Computed values

* Cd2HgSe3 in P3m1: PET-OMAD-S (machine-learned potential) Tr(κL)/3 at 300 K 1.529 W m-1 K-1, lattice contribution to the thermal conductivity normal to the c axis at 300 K 1.718 W m-1 K-1, lattice thermal conductivity κL along c at 300 K 1.150 W m-1 K-1, directionally averaged lattice thermal conductivity at 300 K without isotope scattering 1.541 W m-1 K-1
* MAX-phase CGeV2: PBEsol resistivity ρ at 300 K 22.7 μΩ·cm [lab value: resistivity 21 μΩ cm (295 K)]
* Ga2InP3 in P3m1, +1.6% biaxial strain in the (0001) plane, other dimensions held: HSE06 calculated energy gap 1.69 eV
* CuNiRh in P4mm: SevenNet-0 (machine-learned potential) C44 90.12 GPa, polycrystalline Poisson's ratio ν (Hill average) 0.368, vL (polycrystal) 4.979 km s⁻¹, polycrystalline transverse sound velocity 2.278 km s⁻¹, Debye characteristic temperature from elastic data 328.7 K
* InLaN in P4/nmm: HSE06 formation energy from the elements -0.62 eV atom⁻¹
* AgHgMg2Zn2 in C2/m, +2.25% biaxial strain in the (001) plane, other dimensions held: HSE06 (remark: doubtful) strain energy 9.193 meV/atom
* MoTa6Ti3W2 in Immm: EAM (force field) polycrystalline transverse sound velocity 2.338 km s⁻¹, Debye characteristic temperature from elastic data 301.9 K
* BiLa2O2PPd2 in P4mm: optB88-vdW (remark: doubtful: it includes the strain energy of another functional's geometry) formation energy from the elements -1.94 eV atom⁻¹
* PtAs2 in Pa-3: PBEsol polycrystalline Poisson's ratio ν (Hill average) 0.255, vL (polycrystal) 5.098 km s⁻¹, polycrystalline transverse sound velocity 2.924 km s⁻¹, Debye characteristic temperature from elastic data 370.0 K [lab value: Debye temperature 325 K (approximate)]
* AuClRb2 in Cmcm, +2.4% uniaxial strain along [010], other dimensions held: TM strain energy 1.618 meV/atom, applied uniaxial stress (σ > 0 for tension) 0.629 GPa
* Sn3SiGe4 in Amm2: MS-PBEl formation energy from the elements 0.11 eV atom⁻¹
* Ga3LaNi in I4mm: PBEsol formation energy from the elements -0.65 eV atom⁻¹
* TaCoPtZn in I-4m2: PET-OMat-S (machine-learned potential) (remark: without LO-TO splitting) highest-frequency Γ mode without LO–TO splitting 204 cm^-1
* Ag2CdCl6Sr in R3: HSE06 (remark: without LO-TO splitting) highest-frequency Γ mode without LO–TO splitting 241 cm^-1
* BeCdGeS4 in I-4: MACE-MPA-0+D3(BJ) (machine-learned potential) Voigt–Reuss–Hill shear modulus 24.88 GPa, Young's modulus (Voigt–Reuss–Hill average) 64.33 GPa, C11 75.68 GPa, C12 36.46 GPa, C13 44.14 GPa, C33 65.02 GPa
* AlB2-type B2Sc, -1.6% biaxial strain in the (0001) plane: PBEsol out-of-plane strain normal to (0001) 0.629 %
* In3AlP3Sb in Pmm2, +3% biaxial strain in the (100) plane: optB88-vdW average volume per atom 28.8 A^3/atom
* 2H-S2W in P63/mmc, -1% biaxial strain in the (0001) plane: GFN1-xTB (tight binding) (remark: doubtful: it relaxed to a cell whose proportions differ from the given one's by over 8%) average volume per atom 16.8 A^3/atom [lab value: unstrained S2W (P63/mmc): volume 17.68 Å³/atom (diffraction)]
* open-framework Si (Si24) in Cmcm, +1.6% uniaxial strain along [010], other dimensions held: LDA (remark: without LO-TO splitting) highest-frequency Γ mode without LO–TO splitting 517 cm^-1 [lab value: unstrained Si (diamond, Fd-3m): highest zone-centre phonon 520.2 cm⁻¹ (single crystal, 298 K, Raman scattering)]
* ordered Mg0.8Zn0.2Se in I-4m2: HSE06 calculated energy gap 3.28 eV
* Hg3SSe2 in P31m: PET-MAD-S 1.6 (machine-learned potential) C44 10.68 GPa, polycrystalline Poisson's ratio ν (Hill average) 0.377, vL (polycrystal) 2.938 km s⁻¹, polycrystalline transverse sound velocity 1.304 km s⁻¹, Debye characteristic temperature from elastic data 143.3 K
* Ga2NAs in P3m1, -0.5% biaxial strain in the (0001) plane: HSE06 calculated energy gap 0.00 eV
* ordered Ag2ZnSiSe1.5S2.5 in P1: r2SCAN εs 9.1
* In2Al2P3As in R3m, +2% uniaxial strain along [0001]: DD-RSH-CAM calculated energy gap 1.53 eV